First-principles data

TiO2 (space group P42/nmc) was studied in GW (G0W0 from PBE), where its theoretical direct band gap equals 3.869 eV. As measured, TiO2 (anatase, I41/amd) has a smallest direct gap of 3.5 eV.
Within RPBE, wurtzite aluminum phosphide (space group #186) is found to have a theoretical direct band gap of 2.440 eV. In experiments on AlP (F-43m), the smallest direct gap is 3.62 eV.
Within GW (G0W0 from PBE), rock-salt PbTe (space group Fm-3m) (+1.2% uniaxial strain along [001]) is found to have a theoretical direct band gap of 1.071 eV. Measurements on unstrained PbTe (rocksalt, Fm-3m) find a smallest direct gap of 0.32 eV (300 K, direct).
Within PBE0, alpha-V2O5 (space group Pmmn) (+1% biaxial strain in the (100) plane, other dimensions held) is found to have a theoretical direct band gap of 4.446 eV. Measurements on unstrained V2O5 (Pmmn) find a smallest direct gap of 2.3 eV (powder, diffuse reflectance).
SnS2 (space group I-42d) (-1.5% biaxial strain in the (100) plane) was studied in DFT-LDA, where its theoretical direct band gap equals 1.412 eV. In the lab, unstrained SnS2 (P-3m1) shows a smallest direct gap of 2.88 eV (optical measurement).
Within HSE06@PBE, ordered Cd₀.₅Zn₀.₅Te (space group #156) (-3% uniaxial strain along [11-20], other dimensions held) is found to have a theoretical direct band gap of 1.344 eV.
Al₂NP (space group #156) was studied in HSEsol, where its theoretical direct band gap equals 0.255 eV.
Within r2SCAN0, BaPbSn2O6 (space group P4/mmm) is found to have a theoretical direct band gap of 4.684 eV.